Simulation summary

| Formula | Space group | Case | Method | Remark | Result | lab value |
|---|---|---|---|---|---|---|
| orthorhombic PbMgSnSe₃ | #44 | - | DFT-HSE06 | - | volume 25.9 Å³/atom | - |
| monoclinic InAu₂Sb | #6 | -0.75% [010] uniaxial strain | HSEsol+SOC | doubtful: it relaxed to a cell whose proportions differ from the given one's by over 8% | volume 21.0 Å³/atom | - |
| cubic boron arsenide | - | uniaxial ε_[110] = +1.6%, ε_⊥ = 0 | DFT-HSE06 | - | calculated smallest direct gap 3.965 eV; energy relative to the unstrained cell 3.582 meV/atom; uniaxial stress, positive in tension 5.297 GPa | unstrained BAs (F-43m): smallest direct gap = 4.12 eV (298 K, ellipsometry) |
| triclinic Cd₂MgZn₃Te₆ | #1 | - | SevenNet-0 (machine-learned potential) | - | volume 32.5 Å³/atom | - |
| tetragonal ordered Mg₀.₂Zn₀.₈Se | #82 | - | DFT-PBEsol | - | energy of formation -0.77 eV/atom | - |
| rhombohedral ordered InAs₀.₈Sb₀.₂ | #160 | external pressure of 1.5 GPa | r2SCAN0 | - | calculated band gap 0.81 eV | - |
| rhombohedral ordered Ga₀.₂₅Al₀.₇₅Sb₀.₂₅As₀.₇₅ | #160 | -1.2% [11̄00] uniaxial strain | PET-OMAD-S (machine-learned potential) | - | volume 24.1 Å³/atom | - |
| tetragonal iridium dioxide | #136 | uniaxial ε_[110] = +2%, ε_⊥ = 0 | mBEEF | - | density of states within about 0.2 eV of the Fermi level 0.497 states/eV per atom; energy relative to the unstrained cell 6.160 meV/atom; uniaxial stress, positive in tension 9.700 GPa | - |
| trigonal NbWSSe₃ | #156 | external pressure of 4 GPa | PBEsol+DMFT | - | largest lasting moment of a d shell in the paramagnet 0.217 μB; largest instantaneous moment of a d shell 1.707 μB; mass enhancement of the quasiparticles 1.123 | - |
| rhombohedral SrPb₃S₄ | #166 | -1% [11̄00] uniaxial strain | mBEEF | - | volume 27.1 Å³/atom | - |
| ilmenite nickel titanium oxide | - | - | DFT-HSE06 | not the ground state | volume 10.0 Å³/atom | volume = 10.11 Å³/atom (diffraction) |
| tetragonal PdCu₂Ga | #123 | - | r2SCAN-L | - | energy of formation -0.26 eV/atom | - |
| monoclinic VNi | #11 | -0.8% [010] uniaxial strain | MEAM (force field) | - | energy relative to the unstrained cell 0.693 meV/atom; uniaxial stress, positive in tension -2.225 GPa | - |
| tetragonal ScAuAg₂ | #99 | - | DFT-r2SCAN | - | resistivity times mean free path, ρλ (in the basal plane) 16.19 10⁻¹⁶ Ω m²; resistivity times mean free path, ρλ (along c) 9.369 10⁻¹⁶ Ω m² | - |
| trigonal WPt₂SSe₅ | #156 | - | DFT (LDA) | doubtful: it includes the strain energy of another functional's geometry | energy of formation -0.33 eV/atom | - |
| tetragonal Hf₂Nb₂CN₃ | #99 | - | OFR2 | - | density of states within about 0.2 eV of the Fermi level 0.344 states/eV per atom | - |
| monoclinic HfSi₂Ge₃N₈ | #12 | - | SevenNet-l3i5 (machine-learned potential) | - | transverse speed of sound in a polycrystal 4.538 km/s; elastic Debye temperature 690.6 K | - |
| ZnHgTi2O6 | R3 | +1.2% uniaxial strain along [0001] | SCAN+rVV10 | - | calculated smallest direct gap 2.832 eV | - |
| trigonal HfNb₃C₂P₂ | #156 | - | DFT-r2SCAN | - | density 8.073 g/cm³; mean distance to the nearest neighbour 2.329 Å; lattice constant a 3.324 Å; lattice constant c 11.68 Å; mean distance from the Hf site to its 3 nearest neighbours 2.271 Å | - |
| tetragonal ZrGa₂Ge | #139 | - | PET-OMAD-S (machine-learned potential) | - | elastic constant C44 43.30 GPa; Poisson's ratio (Hill average) 0.261; longitudinal speed of sound in a polycrystal 4.934 km/s; transverse speed of sound in a polycrystal 2.806 km/s; elastic Debye temperature 361.5 K | - |
| hexagonal Ti₆PtSn₂ | #189 | - | DFT-PBEsol | - | bulk modulus 132 GPa | - |
| tetragonal WPt₃ | #139 | external pressure of 5 GPa | DFT-PBEsol | without LO-TO splitting | top optical phonon 190 cm-1 | - |
| LiCuIn2TeSe3 | Cm | - | DFT-HSE06 | - | density 5.129 g/cm³; mean distance to the nearest neighbour 2.524 Å; lattice constant a 8.387 Å; lattice constant b 8.526 Å; lattice constant c 7.301 Å; β of the conventional cell 124.5 ° | - |
| cubic SrLaAgAl | #216 | - | LAK | - | energy of formation -0.25 eV/atom | - |
| Ga2Se5 | I4/m | - | SCAN0 | - | calculated band gap 3.13 eV | - |
| ZrGaZn2 | I4/mmm | - | PET-OMAD-S (machine-learned potential) | without LO-TO splitting | top optical phonon 229 cm-1 | - |
| tetragonal ScZrP₂ | #123 | - | DFT-HSE06 | - | calculated band gap 0.00 eV | - |
| monoclinic Ga₅N₄Sb | #8 | - | DFT-r2SCAN | - | energy of formation -0.23 eV/atom | - |
| monoclinic Al₂Ga₂NAs₃ | #8 | - | DFT-PBEsol | - | calculated band gap 0.00 eV | - |
| monoclinic AsSeF | #11 | - | r2SCAN+D3(BJ) | - | energy of formation -1.01 eV/atom | - |
| hexagonal scandium antimonide | #194 | - | DFT-PBEsol | - | resistivity times mean free path, ρλ (along c) 54.14 10⁻¹⁶ Ω m² | - |
| Zr8Pd | I4/mmm | on the lattice of Ta8Pd | DFT-PBEsol | without LO-TO splitting | top optical phonon 231 cm-1 | - |